Compound; Space group; Case; Method; Remark; Result; experiment
Li2ReBr6; P-31m, #162; two-dimensional crystal, layer count 2; r2SCAN+rVV10; not the ground state; highest spin moment of any atom 2.204 Bohr magnetons; -
Sr2FeNbO6; P21/c, #14; -; r2SCAN+rVV10; not the ground state; highest spin moment of any atom 4.064 Bohr magnetons; -
CuSiO3; Pmma; -; rVV10; not the ground state; highest spin moment of any atom 0.665 Bohr magnetons; -
CoTeBr; Pmmn, #59; -; LDA; -; highest spin moment of any atom 0.000 Bohr magnetons; -
BaAgCrTe3; P21/m; -; r2SCANh; -; highest spin moment of any atom 3.485 Bohr magnetons; -
SrI2; R-3m; Se substituting for I (site 2 of 2), 1 in 16; rVV10; doubtful: two programs disagree under rVV10; highest spin moment of any atom 0.622 Bohr magnetons; -
VRuIrGa (110) surface; F-43m, #216; film thickness 4.2 Å; vdW-DF-cx; doubtful; highest spin moment of any atom 0.000 Bohr magnetons; -
Ni4ZnO5; -; (001)-oriented slab, t_film ≈ 7 Å, surface ∥ parent {110}_cubic, outermost Ni → Mn; r²SCAN; -; highest spin moment of any atom 4.402 Bohr magnetons; -
Ba2LaTaO6; R-3; Cd substituting for La, 1 in 4; r²SCAN; -; highest spin moment of any atom 0.079 Bohr magnetons; -
NiTa2O6; P42/mnm; (001) surface, 13.5 Å film; r²SCAN; -; highest spin moment of any atom 1.698 Bohr magnetons; -
KNaSmNbO5 (100) surface; P4/nmm, #129; film thickness 11.3 Å; PBEsol; -; highest spin moment of any atom 4.994 Bohr magnetons; -
Ba3SmInS6; R-3c; -; r²SCAN; -; highest spin moment of any atom 5.184 Bohr magnetons; -
TiIrCoSi; F-43m; -; PBEsol+SOC; not the ground state; "highest spin moment of any atom 1.448 Bohr magnetons; magnitude of the largest atomic orbital magnetic moment 0.018 Bohr magnetons"; -
hexagonal Mg3BN3; -; point defect Mo_Mg (4-fold site), substituted fraction x = 1/24; r2SCAN+rVV10; doubtful: differences from other cells or methods may come from unequal k-meshes, smearings or other settings; highest spin moment of any atom 0.924 Bohr magnetons; -
AgBC4N4; P-43m, #215; point defect Ru_Ag, substituted fraction x = 1/4; r²SCAN; doubtful; highest spin moment of any atom 1.886 Bohr magnetons; -
Ra2VNbO6; I4/mmm, #139; -; HSE06; not the ground state; highest spin moment of any atom 1.622 Bohr magnetons; -
angelellite (Fe4As2O11); -; -; r²SCAN; not the ground state; highest spin moment of any atom 4.044 Bohr magnetons; ordered moment 3.34 μB (for Fe, neutron powder diffraction)
ferropseudobrookite (FeTi2O5); -; -; r²SCAN; -; highest spin moment of any atom 3.545 Bohr magnetons; -
clinopyroxene CoGeO3; -; -; r2SCAN+rVV10; -; highest spin moment of any atom 2.659 Bohr magnetons; ordered moment 4.39 μB (single crystal, for Co, 3 K, single-crystal neutron diffraction)
GdSbO4; P2/c; -; HISS; -; highest spin moment of any atom 6.924 Bohr magnetons; -
NbGaF6; P312, #149; point defect V_F⁰, 24-atom simulation cell; PBEsol; doubtful: differences from other cells or methods may come from unequal k-meshes, smearings or other settings; highest spin moment of any atom 0.486 Bohr magnetons; -
Ba2LaNbO6; C2/m; Ir substituting for Nb, 1 in 4; optB88-vdW; doubtful: differences from other cells or methods may come from unequal k-meshes, smearings or other settings; highest spin moment of any atom 1.069 Bohr magnetons; -
Mn2SnF6; P-31m; (11-20) surface, 5.5 Å film; r²SCAN; -; highest spin moment of any atom 4.279 Bohr magnetons; -
CuMoO4; Cmcm, #63; -; AK13; -; highest spin moment of any atom 0.674 Bohr magnetons; -